First-principles data

## Sr2ScNbO6 (space group P21/c)
DFT-HSE06 results
calculated band gap E_g: 4.58 eV

## Pb2(BO3)Br (space group P321)
an independent-particle absorption spectrum (r2SCAN, shifted to HSE06's gap) results
calculated offset of the absorption edge above E_g: 0.12 eV
birefringence at 589 nm: 0.020
real part of the complex refractive index at 589 nm: 2.05

## MoFeSi (space group Pnma)
DFT-r2SCAN results
largest site-resolved magnetic moment: 2.43 μ_B
spontaneous magnetization: 0.00 T
Fermi-level spin polarization magnitude: 0.00 %
energy of the lowest non-ferromagnetic order relative to the ferromagnetic state: -31 meV per magnetic atom

## MoLuO4 (space group C2/c, No. 15)
r2SCAN+U+rVV10 results
remark: without LO-TO splitting
top zone-centre optical mode: 813 cm-1

## InCuP2Se6 (space group R-3, No. 148)
HSE06, on the structure from r2SCAN+rVV10 results
HSE06 electronic dielectric constant: 7.52

## Fe3ZrSi2 (space group Pmmn, No. 59)
DFT-r2SCAN results
enthalpy of formation: -0.46 eV per atom

## Sc2SeO6 (space group P212121), temperature: 300
DFT-HSE06 results
largest principal value of the lattice thermal conductivity tensor at 300 K (HSE06, phonon BTE): 3.03 W/m·K
directionally averaged lattice thermal conductivity κ_L of the isotopically pure crystal at 300 K from the HSE06 phonon BTE: 2.89 W/m·K
proportion of heat-carrying phonon scattering due to 4-phonon interactions at 300 K (Peierls-Boltzmann equation, HSE06 hybrid functional): 6.5 %
Λ_50 at 300 K (phonon BTE, HSE06): 16.3 nm
BTE-calculated a-axis lattice thermal conductivity κ_L at T = 300 K at the HSE06 level: 3.03 W/m·K
HSE06-BTE κ_l ∥ b at 300 K: 2.65 W/m·K

## ZrBa6O8 (space group Fm-3m, No. 225)
DFT-r2SCAN results
remark: without LO-TO splitting
top zone-centre optical mode: 544 cm-1

## CoV2S4 (space group C2/m)
DFT-r2SCAN results
calculated density: 4.24 g/cm³
formation energy with respect to competing phases: 30 meV/atom
cohesive energy: 4.72 eV per atom
density of states at the Fermi level: 0.06 per eV per atom

## GaFe8Hf3 (space group R3m, No. 160), wavelength: 633, thickness: 10
DFT-r2SCAN results
minimum ħω_p over polarizations: 2.74 eV
E_p,mid/E_p,max of the three principal plasma energies: 1
spectral reflectance at 633 nm: 58 %
quasi-static Q_LSPR (−ε_1/ε_2) at 633 nm: 0.00
lightness index L*: 80
a* (CIE 1976 L*a*b*): -1

## Ni3Si (space group Pm-3m, No. 221)
DFT-r2SCAN results
width of the photon-energy interval showing hyperbolic behaviour: 0.00 eV
chroma in the L*a*b* color space: 6
lightness index L*: 86
a* (CIE 1976 L*a*b*): -2
CIE 1976 colour parameter b*: 5
minimum ħω_p over polarizations: 1.99 eV

## Hg3K2Ge2Se8 (space group Aea2, No. 41)
DFT-r2SCAN results
V/N: 30.0 Å^3/atom
measured: volume 28.50 Å³/atom (diffraction)

## Os2AuBe3 (space group P4/mmm)
DFT-r2SCAN results
bulk modulus B: 206 GPa

## La2Y2O (space group P4/mmm)
r2SCAN+rVV10 results
bulk modulus B: 56 GPa

## Zn4OSe3 (space group P-43m, No. 215), (221)-oriented surface
DFT-r2SCAN results
surface energy: 0.45 J m⁻²

## beta-TaON
DFT-r2SCAN results
total magnetic moment per atom: 0.00 Bohr magnetons per atom

## Ag6Si2O7 (space group P2/c, No. 13)
G0W0 with spin-orbit coupling results
calculated band gap E_g: 1.55 eV

## Al4CdSb4S (space group R3m, No. 160)
AMSET without the carriers' screening of phonons (r2SCAN's bands fitted to HSE06's, with spin-orbit coupling) results
polar optical phonon (POP) fraction of intrinsic hole scattering at 600 K: 89 %
ratio of the maximum p-type power factor along the best axis to the worst-axis power factor at the same carrier concentration (AMSET, 600 K): 17.4
AMSET best-axis power factor S²σ at optimal hole doping at 600 K: 9.4 μW/(cm K²)
hole conductivity σ_p from AMSET (10¹⁹ holes/cm³, 600 K): 82 S/cm
AMSET-calculated mobility at 600 K for a hole concentration of 10¹⁹ cm⁻³: 51 cm2/V·s

## Sc3Ge2S (space group Immm, No. 71), (010)-oriented surface
DFT-r2SCAN results
surface energy: 0.78 J m⁻²

## orthorhombic perovskite HfCaO3
r2SCAN with independent particles and HSE06's gap, at 589 nm results
Δn at 589 nm (for hν < direct E_g): 0.016
n at 589 nm (for ħω < direct E_g): 1.99

## ordered ZnSn0.5Ge0.5N2 (space group Pmn21, No. 31)
Boltzmann equation in r2SCAN results
wave-like tunneling fraction of the lattice thermal conductivity at 300 K from the Boltzmann transport equation with r2SCAN: 0.39 %
lattice thermal conductivity anisotropy ratio κ_max/κ_min at 300 K (BTE, r2SCAN): 1.21
lowest directional κ_L at 300 K (r2SCAN, phonon BTE): 39.21 W/m·K
mean phonon Γ/ω at 300 K (r2SCAN BTE): 0.57 %
mean phonon thermal conductivity at 300 K calculated with the r2SCAN functional: 44.7 W/m·K

## Li4MnSn2Se7 (space group Cc), (110) surface
DFT-r2SCAN results
surface energy: 0.34 J m⁻²

## Nb2CaO4 (space group Pbcm, No. 57)
r2SCANh results
calculated band gap E_g: 2.07 eV

## IrBa6O2 (space group C2/c, No. 15)
r2SCAN, with independent particles results
film extinction coefficient at 365 nm: 1.24
n (film, λ = 365 nm): 1.49

## InErO3 (space group P63cm, No. 185)
DFT-HSE06 results
remark: 4f levels left out
calculated E_g (direct): 3.79 eV

## SnAs4O12 (space group Pbcn, No. 60), (100)-oriented surface
DFT-r2SCAN results
ionisation energy: 8.98 eV

## TiNbSbO6 (space group P-1)
QSGW with the vertex results
fundamental gap from vertex-corrected quasiparticle self-consistent GW: 4.21 eV
E_g^dir (QSGW + vertex): 4.21 eV

## Bi4GeSe4 (space group P-3m1)
r2SCAN+D4 results
total magnetic moment per atom: 0.00 Bohr magnetons per atom

## Heusler TiCo2Si, (331)-oriented surface
DFT-r2SCAN results
vacuum work function: 3.88 eV

## NaRbTe (space group P4/nmm, No. 129)
HSE06+D3 results
calculated E_g (direct): 3.08 eV
calculated density: 3.81 g/cm³
formation energy with respect to competing phases: -48 meV/atom

## SnAu2O3 (space group P212121, No. 19)
DFT-HSE06 results
V/N: 16.6 Å^3/atom

## LiVOF3 (space group P21)
r2SCAN+U results
average sound velocity v_m: 3.34 km/s
maximum speed of sound in any direction: 6.54 km/s
minimum acoustic velocity v_min over all propagation directions: 2.14 km/s
characteristic acoustic impedance of the polycrystalline material: 16.3 MRayl
Cahill's glass limit of the phonon thermal conductivity at 300 K: 1.09 W/m·K